| Crystal | Space group | Case | Method | V/N [A^3/atom] | experiment |
|---|---|---|---|---|---|
| K2WO4 | #121 | - | HSE06 | 26.2 | K2WO4 (C2/m): volume 18.36 Å³/atom (diffraction) |
| KGeP | #160 | - | LDA | 24.1 | - |
| ordered Si0.1Ge0.9 | #119 | ε_[110] = -0.8%, uniaxial | r²SCAN0 | 22.0 | - |
| AuCuHgSiS4 | #82 | - | HSE06 | 20.7 | - |